Computed values

Formula	Space group	Case	experiment	Functional	Remark	Result
FeAl2O4	Fd-3m	+2.25% biaxial strain in the (001) plane	-	PBEsol	doubtful: the average over energy may be far from the value at the Fermi level itself, and can even change the other way	density of states within about 0.4 eV of the Fermi energy 0.394 states/eV per atom
Sn2Si3C5	R3m, No. 160	on the lattice of Ge2Si3C5	-	rev-vdW-DF2	-	mean distance to the closest neighbouring atom 1.831 angstrom; average first-shell bond length around the Sn site 2.075 angstrom
CdZnP4	F222	-	-	PBE	without LO-TO splitting	highest optical phonon frequency at Γ 441 cm^-1
Zn2STe	P3m1, No. 156	-	-	PBEsol	-	GH 26.88 GPa; Young's modulus (Voigt–Reuss–Hill average) 70.15 GPa; elastic stiffness constant C11 96.96 GPa; elastic stiffness constant C12 42.84 GPa; elastic stiffness constant C13 34.74 GPa
Fe3Co2	Fmmm, No. 69	+1% biaxial strain in the (100) plane	-	MEAM (force field)	-	strain energy 1.340 meV per atom; average in-plane stress (tensile positive) 1.889 GPa
molybdenum mononitride	P63/mmc, No. 194	at 12 GPa	MoN (phase not stated) at ambient pressure: band gap 0 eV (a metal, no gap)	rSCAN	-	theoretical energy gap 0.00 eV
calcium plumbate	Pbam, No. 55	-	a = 5.836, b = 9.745, c = 3.381 Å (on the paper's own axes)	r2SCAN	-	volumetric mass density 5.993 g/cc; mean distance to the closest neighbouring atom 2.227 angstrom; lattice parameter along the a axis 5.853 angstrom; unit cell dimension b 9.791 angstrom; c lattice constant 3.398 angstrom; average distance from the Ca site to its 7 nearest neighbors 2.467 angstrom
In2Ga3P2As3	Imm2, No. 44	-3% uniaxial strain along [001]	-	r2SCAN	-	theoretical energy gap 0.87 eV
CdCoO2	Pmmm, No. 47	-	-	PBEsol	doubtful: it includes the strain energy of another functional's geometry	E_form -0.60 eV/atom
epsilon-Cu3Sn	Pmmn, No. 59	-	-	PBE+D3(BJ)	-	density of states within about 0.2 eV of the Fermi energy 0.267 states/eV per atom
HfPdSiP	P4/nmm, No. 129	-	-	PET-OMAD-S (machine-learned potential)	without LO-TO splitting	highest optical phonon frequency at Γ 298 cm^-1
NbTi2Si2Ge	P2/m	+3% biaxial strain in the (001) plane	-	PBEsol	-	density of states within about 0.2 eV of the Fermi energy 0.582 states/eV per atom; strain energy 18.29 meV per atom; average in-plane stress (tensile positive) 6.573 GPa
ScAlN2	I41/amd, No. 141	at 9 GPa	-	LDA	doubtful: it includes the strain energy of another functional's geometry	enthalpy with the P4/mmm phase taken as zero -57.02 meV per atom
CaCdZn2O4	Amm2, No. 38	+1.5% biaxial strain in the (010) plane	-	GW (G0W0 from PBE)	-	theoretical minimum direct band gap 1.648 eV
MoCo2B4	Immm	+3% biaxial strain in the (010) plane, other dimensions held	-	PBEsol	-	mean distance to the closest neighbouring atom 1.977 angstrom; shortest B–neighbor distance in the first coordination shell 1.834 angstrom; maximum first-shell B–neighbour separation r_max 2.067 angstrom
yttrium monotelluride	P-6m2, No. 187	+0.75% biaxial strain in the (0001) plane	-	PBE	-	lowest zone-centre optic mode frequency (negative when imaginary) 151.5 cm^-1
GaAl	Cmmm, No. 65	-	-	LDA	doubtful: it includes the strain energy of another functional's geometry	E_form 0.03 eV/atom
InGa2P2Sb	I-4m2, No. 119	-	-	PBEsol	without LO-TO splitting	highest optical phonon frequency at Γ 329 cm^-1
SnGe3TeSe3	Pm	+2.4% biaxial strain in the (001) plane, other dimensions held	-	optB86b-vdW	-	theoretical minimum direct band gap 0.774 eV
PbMgSSe	P3m1	at 2 GPa	-	PBE	-	lattice parameter along the a axis 4.212 angstrom; c lattice constant 23.08 angstrom; volumetric mass density 4.812 g/cc; mean distance to the closest neighbouring atom 2.602 angstrom; average distance from the Mg site to its 4 nearest neighbors 2.546 angstrom
LiAl7	P-6m2, No. 187	-	-	MACE-MPA-0 (machine-learned potential)	-	atomic volume 16.4 Å³ per atom
BaSrZr2O6	Amm2, No. 38	-	-	rigid-ion Morse (force field)	doubtful	atomic volume 14.6 Å³ per atom
NbW6	Fmmm, No. 69	-3% uniaxial strain along [100]	-	PBEsol	doubtful: the k-mesh, or the interpolation on it, may be too coarse	density of states within about 0.2 eV of the Fermi energy 0.419 states/eV per atom
Mn2Ni4MgGa	R-3m, No. 166	-	-	MACE-MPA-0 (machine-learned potential)	-	atomic volume 12.7 Å³ per atom
AuAg5Cl6	R3	-	-	GFN1-xTB (tight binding)	-	lowest zone-centre optic mode frequency (negative when imaginary) 27.21 cm^-1
Co3SeSn2Te	R3m, No. 160	-4.5% biaxial strain in the (10-10) plane	-	PBEsol	-	total magnetic moment per atom 0.07 μB per atom
SbBN2	C2/m, No. 12	-	-	rVV10	-	average distance from the Sb site to its 3 nearest neighbors 2.063 angstrom
germanium disulfide	-	2D sheet, -0.8% biaxial strain in its plane	-	PBEsol	-	lowest zone-centre optic mode frequency (negative when imaginary) 119.1 cm^-1
La3Ti2N3O4	I-4m2	at 4 GPa	-	LDA	-	harmonic mean of the directional hole effective masses 0.542 m_e
In3GaO6	R3, No. 146	-1.2% biaxial strain in the (11-20) plane	-	PBEsol	-	strain energy 2.805 meV per atom; average in-plane stress (tensile positive) -3.219 GPa
CoNi2Ge6	I4/mmm, No. 139	+1% biaxial strain in the (001) plane, other dimensions held	-	PBEsol	-	density of states within about 0.2 eV of the Fermi energy 0.403 states/eV per atom; strain energy 2.489 meV per atom; average in-plane stress (tensile positive) 2.479 GPa
titanium carbide	P63/mmc, No. 194	-2% biaxial strain in the (10-10) plane	-	PBEsol	-	density of states within about 0.2 eV of the Fermi energy 0.126 states/eV per atom; strain energy 10.60 meV per atom; average in-plane stress (tensile positive) -7.351 GPa